Simulation summary

- Ti2Pd2GaSb in Ama2, orthorhombic: PET-OMat-S+D3(BJ) (machine-learned potential) cell volume per atom 18.2 Å³/atom
- Zr4ZnCdC2 in P-6m2, hexagonal: PET-MAD-S 1.6 (machine-learned potential) cell volume per atom 17.6 Å³/atom
- Mg2Pb5S5Se2 in R3m, rhombohedral: r2SCAN cell volume per atom 24.8 Å³/atom
- W2NiPt in Cmcm, orthorhombic: r2SCAN cell volume per atom 14.3 Å³/atom
- A15 columbium: OFR2 cell volume per atom 18.1 Å³/atom [measured: Nb (Im-3m): volume 18.07 Å³/atom (diffraction)]
- Bi3AsS2Te4 in R3m, rhombohedral: PET-OMat-S+D3(BJ) (machine-learned potential) cell volume per atom 29.0 Å³/atom
- USiS in P4/nmm, tetragonal, +1.6% (001) biaxial strain: PBEsol cell volume per atom 18.4 Å³/atom [measured: unstrained USiS (P4/nmm): volume 19.59 Å³/atom (diffraction)]
- YPb3 in Pm-3m: WC cell volume per atom 27.7 Å³/atom [measured: volume 27.89 Å³/atom (diffraction)]
- TaTiRh2 in P4/mmm: r2SCAN cell volume per atom 15.5 Å³/atom
- CrRh4 in I4/m, tetragonal, -3% (001) biaxial strain: PBEsol cell volume per atom 12.8 Å³/atom
- GaAl2N3 in Imm2, orthorhombic: PET-MAD-S 1.6 (machine-learned potential) cell volume per atom 10.8 Å³/atom
- C12H12N2Te2 in P-1, triclinic, at a pressure of 2 GPa: LDA cell volume per atom 9.5 Å³/atom [measured: C12H12N2Te2 (P-1) at ambient pressure: volume 11.63 Å³/atom (93 K, diffraction)]